{"formula": "BaNb₂O₆", "sg": "C2/m", "xc": "MACE-MPA-0 (machine-learned potential)", "compression modulus [GPa]": 76}
{"formula": "Ruddlesden-Popper SrSm₂Al₂O₇", "expt.": "bulk modulus = 159.8 GPa (polycrystal, sound velocity)", "xc": "MACE-MPA-0 (machine-learned potential)", "compression modulus [GPa]": 174}
{"formula": "YSi", "sg": "P2₁/m", "xc": "PET-MAD-S 1.6 (machine-learned potential)", "compression modulus [GPa]": 74}
{"formula": "cubic SrSnO3", "sg": "Pm-3m", "xc": "MACE-MPA-0+D3(BJ) (machine-learned potential)", "compression modulus [GPa]": 148}
{"formula": "Sc₂BiS", "sg": "R-3m", "xc": "MACE-MPA-0 (machine-learned potential)", "compression modulus [GPa]": 76}
{"formula": "Ti₅Cu₂Ni", "sg": "I4/mmm", "xc": "EAM (force field)", "compression modulus [GPa]": 111}
{"formula": "Co3PdNi4", "sg": "R3m", "xc": "EAM (force field)", "compression modulus [GPa]": 174}
{"formula": "Nb₈CN₄", "sg": "P4/mmm", "xc": "PBEsol", "compression modulus [GPa]": 278}